Calculated properties

- Mg2CdZn2O5 (space group R3m), -1.5% uniaxial strain along [0001]: DFT-HSE06 computed energy band gap 2.12 eV
- hafnium disulphide (HfS2), ultrathin sheet: DFT-HSE06 computed energy band gap 2.13 eV
- tungsten disulphide (WS2) (space group P6_3/mmc), biaxial ε∥ = +3%, (0001) plane: GW (G0W0@PBE) computed energy band gap 1.11 eV [measured: unstrained WS2 (P63/mmc): band gap = 1.35 eV (indirect)]
- Ba2ZrTiO6 (space group Amm2), -2% biaxial strain in the (100) plane: HSEsol computed energy band gap 4.14 eV [measured: unstrained Ba2ZrTiO6 (alloy, Pm-3m): band gap = 3.3 eV (diffuse reflectance)]
- vacancy-ordered double perovskite Cs2TeCl6 (space group Fm-3m): DFT-PBEsol computed energy band gap 2.71 eV [measured: optical gap = 3.15 eV (powder, 300 K, UV-vis absorption)]
- aluminium bromide (AlBr3), ultrathin sheet, using the IrBr3 cell parameters: DFT-PBE computed energy band gap 4.12 eV
- Mg3ZnO4 (space group P4/mmm), -1.2% uniaxial strain along [001]: HSE06@PBE computed energy band gap 4.42 eV
- PbAl2CGe (space group P3m1): DFT-PBEsol computed energy band gap 0.00 eV
- InAlO3 (space group R-3c): DFT-r2SCAN computed energy band gap 2.80 eV
- Mg2TeSe (space group P-6m2): HSEsol+SOC computed energy band gap 1.57 eV
- MnLaSi2 (space group P4/mmm): LAK computed energy band gap 0.00 eV
- Ba2SnO4 (space group I4/mmm), on the lattice of Ba2PbO4: DFT (LDA) computed energy band gap 1.82 eV
- Cs2SiSe3 (space group C2/m), strained +1.8% in shear between [001] and [010]: DFT-HSE06 computed energy band gap 3.13 eV
- TaSi2 (space group P6422), on the lattice of CrSi2: DFT-PBEsol computed energy band gap 0.00 eV
- CdPbS2 (space group P4/mmm), on the lattice of MgPbS2: DFT-PBE computed energy band gap 0.00 eV
- double perovskite caesium silver indium bromide: revTPSS computed energy band gap 0.40 eV [measured: optical gap = 2.36 eV (powder, diffuse reflectance)]